{"formula": "ordered MoSe₀.₂₅Te₁.₇₅", "sg": "No. 156", "case": "-3.6% (0001) biaxial strain", "xc": "r2SCAN+rVV10", "energy relative to the unstrained cell [meV/atom]": 35.93, "mean in-plane stress, positive in tension [GPa]": -6.626}
{"formula": "Nb9S8", "sg": "P1", "xc": "r2SCAN meta-GGA", "density of states within about 0.4 eV of the Fermi level [states/eV per atom]": 0.427}
{"formula": "InCo₅S₈", "sg": "No. 12", "xc": "PBEsol+DMFT", "largest lasting moment of a d shell in the paramagnet [μB]": 0.146, "largest instantaneous moment of a d shell [μB]": 1.338, "mass enhancement of the quasiparticles": 1.224}
{"formula": "W₂MoSe₄Te₂", "sg": "No. 156", "case": "+1.5% biaxial (0001) strain at constant perpendicular cell length", "xc": "TASK", "calculated band gap [eV]": 0.8}
{"formula": "Mn₄Pd₃Ni", "sg": "No. 139", "case": "same cell size and shape as Mn₄Co₃Ni", "xc": "HSE12s", "net magnetic moment [μB/atom]": 2.4}
{"formula": "RuCoNi2Si8", "sg": "R-3m", "case": "at 12 GPa", "xc": "r2SCAN meta-GGA", "lattice constant a [Å]": 3.732, "lattice constant c [Å]": 37.36, "density [g/cm³]": 5.550, "mean distance to the nearest neighbour [Å]": 2.275, "shortest distance from Si to its first shell of neighbours [Å]": 2.233, "longest distance from Si to its first shell of neighbours [Å]": 2.879}
{"formula": "SnSe₂", "sg": "No. 166", "expt.": "SnSe2 (P-3m1): volume = 25.64 Å³/atom (diffraction)", "xc": "rev-vdW-DF2", "volume [Å³/atom]": 26}
{"formula": "cubic Laves phase UIr₂", "xc": "HSE06 hybrid DFT", "net magnetic moment [μB/atom]": 0.6}
{"formula": "WMn₂Ge", "sg": "No. 123", "xc": "rSCAN", "density of states within about 0.2 eV of the Fermi level [states/eV per atom]": 0.306, "mean Fermi velocity [10⁵ m/s]": 4.183, "shear modulus (Hill average) [GPa]": 107.7, "Young's modulus (Hill average) [GPa]": 285.2, "elastic constant C11 [GPa]": 447.6, "elastic constant C12 [GPa]": 185.9}
{"formula": "HfNb₂Pd₁₅Si₃", "sg": "No. 65", "case": "-0.8% [010] uniaxial strain", "xc": "BEEF-vdW", "density of states within about 0.4 eV of the Fermi level [states/eV per atom]": 0.642}
{"formula": "AsF₃", "sg": "No. 40", "xc": "TASK", "median energy of the optical transitions [eV]": 11.64}
{"formula": "W₄Mo₃", "sg": "No. 139", "case": "+2% [110] uniaxial strain", "xc": "r2SCAN+rVV10", "remark": "doubtful", "density of states within about 0.2 eV of the Fermi level [states/eV per atom]": 0.442}
{"formula": "HfTa2Si2", "sg": "P4/mbm", "xc": "WC", "density of states within about 0.2 eV of the Fermi level [states/eV per atom]": 0.218}
{"formula": "ZrMo₂Se₈", "sg": "No. 164", "xc": "OFR2", "mean electron effective mass [m_e]": 0.75}
{"formula": "BaLaFeBiO₆", "sg": "No. 8", "xc": "SevenNet-0 (machine-learned potential)", "volume [Å³/atom]": 15}
{"formula": "defect pyrochlore PbSnO₃", "expt.": "volume = 15.39 Å³/atom (diffraction)", "xc": "rev-vdW-DF2", "volume [Å³/atom]": 15}
{"formula": "C₆H₁₆I₂N₂Pd", "sg": "No. 15", "case": "under 3 GPa", "xc": "r2SCAN meta-GGA", "remark": "doubtful", "hole mass (harmonic mean over directions) [m_e]": 1.683}
{"formula": "GaAl₃SbPAs₂", "sg": "No. 44", "case": "ordered, space group Imm2, 100% unlike pairs", "xc": "GFN1-xTB (tight binding)", "volume [Å³/atom]": 23}
{"formula": "Ir₅Fe", "sg": "No. 6", "case": "under 4 GPa", "xc": "MACE-MPA-0 (machine-learned potential)", "volume [Å³/atom]": 14}
{"formula": "YPdAu₄", "sg": "No. 216", "xc": "HSE06 hybrid DFT", "density of states within about 0.2 eV of the Fermi level [states/eV per atom]": 0.480, "energy relative to the R3m structure [meV/atom]": 54.33}
{"formula": "As4SO7", "sg": "P-1", "case": "at 1.5 GPa", "xc": "rev-vdW-DF2", "remark": "doubtful", "hole mass (harmonic mean over directions) [m_e]": 1.290}
{"formula": "Cs₂TlBr₃", "sg": "No. 71", "xc": "vdW-DF2", "lowest optical phonon at the zone centre (negative if imaginary) [cm⁻¹]": 30.02}
{"formula": "HfZrAsP", "sg": "No. 187", "xc": "HSE06 hybrid DFT", "density of states within about 0.2 eV of the Fermi level [states/eV per atom]": 0.206, "shear modulus (Hill average) [GPa]": 83.69, "Young's modulus (Hill average) [GPa]": 210.1, "elastic constant C11 [GPa]": 213.4, "elastic constant C12 [GPa]": 99.11, "elastic constant C13 [GPa]": 102.6}
{"formula": "PbTiAs₂O₈", "sg": "No. 12", "xc": "r2SCAN meta-GGA", "hole mass (harmonic mean over directions) [m_e]": 1.081, "median energy of the optical transitions [eV]": 7.233}
{"formula": "Hf₃AlC", "sg": "No. 63", "xc": "r2SCAN-L", "density of states within about 0.2 eV of the Fermi level [states/eV per atom]": 0.515}
{"formula": "MoZr₂N", "sg": "No. 71", "xc": "rMS-RPBEl", "density of states within about 0.2 eV of the Fermi level [states/eV per atom]": 0.703, "mean Fermi velocity [10⁵ m/s]": 3.037}
{"formula": "KAuSe", "sg": "No. 129", "expt.": "KAuSe (Cmcm): volume = 29.27 Å³/atom (diffraction)", "xc": "DFT (PBEsol)", "volume [Å³/atom]": 25}
{"formula": "BaCa₃Zn₂N₂As₂", "sg": "No. 6", "xc": "DFT (PBEsol)", "onset of strong absorption (10 per μm) [eV]": 1.832, "reflectance at 589 nm [%]": 38.39, "refractive index at 589 nm": 3.945, "extinction coefficient at 589 nm": 1.078, "refractive index at 193 nm": 1.425, "extinction coefficient at 193 nm": 1.809}
{"formula": "C7H9N", "sg": "Fdd2", "xc": "HSE06+D3", "calculated band gap [eV]": 5.3}
{"formula": "Ca4RhIn3", "sg": "Pmm2", "xc": "r2SCAN meta-GGA", "density [g/cm³]": 4.442, "mean distance to the nearest neighbour [Å]": 2.977, "lattice constant a [Å]": 4.179, "lattice constant b [Å]": 4.689, "lattice constant c [Å]": 11.59, "mean distance from the In site to its 2 nearest neighbours [Å]": 2.871}
{"formula": "PbMn₂Cl₆", "sg": "No. 162", "case": "-1% [0001] uniaxial strain", "xc": "HSE06 hybrid DFT", "largest spin moment on one atom [μB]": 4.556}
{"formula": "V₄MnMo₃", "sg": "No. 123", "case": "ordered, space group P4/mmm, 50% unlike pairs", "xc": "r2SCAN-L", "remark": "doubtful: it includes the strain energy of another functional's geometry", "energy relative to the Im-3m order [meV/atom]": -3.272}